Simulation summary

With DFT-r2SCAN, we obtain for WC-type MoC a volume per atom of 10.3 Å^3/atom.

With PBE+D3, we obtain for orthorhombic ZnGeN2 in Pna21, No. 33 ((001) plane strained biaxially by +1%) a me* of 0.16 m_e.

With rev-vdW-DF2, we obtain for WMoSeTe3 in P3m1, No. 156 ((0001) plane strained biaxially by -1%) a strain energy of 2.659 meV/atom and a half-trace of the in-plane stress tensor (compression negative) of -1.728 GPa.

Calculations on Pb2ZrTiO6 in Amm2, No. 38 (-1% axial strain in the [010] direction) with DFT-PBE (remark: doubtful) yield a me* of 0.34 m_e.

With DFT-PBEsol, we obtain for 2H delafossite CuGaO2 ((0001) plane strained biaxially by -1.5%) a volume per atom of 10.7 Å^3/atom. Experimentally, unstrained CuGaO2 (R-3m) has a volume of 11.32 Å³/atom (diffraction).

Calculations on HgCdSTe in R3m, No. 160 with DFT-PBEsol yield a formation energy per atom of -0.30 eV/atom.

With DFT-PBEsol, we obtain for Co4N in Pm-3m an elastic tensor component C44 of 88.49 GPa, a max. atomic spin moment ms of 1.899 Bohr magnetons, a Poisson's ratio (Hill) of 0.308, a longitudinal wave velocity of the polycrystalline aggregate of 6.917 km/s, a transverse elastic wave velocity in the polycrystal of 3.644 km/s and a Debye temperature from elastic constants of 565.4 K. As measured, Co4N (Pm-3m) has an ordered moment of 1.75 μB (film, for Co, 17 K, polarised neutron reflectivity at 0.5 T).

Calculations on Li2TaNbO6 in C2, No. 5 (+1% axial strain in the [001] direction) with SevenNet-l3i5 (machine-learned potential) yield a strain energy of 0.323 meV/atom and a σ (uniaxial, tension positive) of 0.834 GPa.